Computed values

NbVFe (Imma) ((010) in-plane biaxial strain of -2.4%) was studied in DFT (PBEsol), where its volume equals 13.1 Å³/atom.

Within PET-OMat-S (machine-learned potential), V4CN3 (Cmm2) is found to have a bulk modulus of 329 GPa.

stannite Cu2ZnSiTe4 (I-42m) was studied in PET-OMAD-S (machine-learned potential) (remark: without LO-TO splitting), where its highest zone-center phonon frequency equals 342 cm-1.

Within r2SCAN meta-GGA, Ag2SeI4 (I4/m) is found to have a volume of 35.7 Å³/atom.

Measurements on unstrained CdTe (F-43m) find a volume of 34.01 Å³/atom (diffraction). CdTe ((110) in-plane biaxial strain of +2%) was studied in DFT (PBEsol), where its volume equals 34.9 Å³/atom.

Within r2SCAN+SOC, B6N2P2SbAs (P1) is found to have a mean electron effective mass of 0.44 m_e.

Within mBEEF, K2CrH5 (P4/mmm) is found to have a net magnetic moment of 0.00 μB/atom.

La2RhPtGa6 (Amm2) was studied in optPBE-vdW (remark: doubtful: it includes the strain energy of another functional's geometry), where its formation energy equals -0.74 eV/atom.

TiNbMoAl (P4mm) was studied in DFT (PBEsol), where its calculated band gap equals 0.00 eV.

Within r2SCAN meta-GGA, NbVB2 (Amm2) is found to have a density of 6.693 g/cm³, a mean distance to the nearest neighbour of 2.072 Å, a lattice constant a of 3.067 Å, a lattice constant b of 3.177 Å, a lattice constant c of 8.426 Å and a mean distance from the V site to its 7 nearest neighbours of 2.338 Å.

Ni4Ag (R-3m) was studied in HSE06 hybrid DFT (remark: doubtful), where its formation energy equals 0.04 eV/atom.

ZrV3Ru4 (P4/mmm) was studied in AM05, where its net magnetic moment equals 0.24 μB/atom.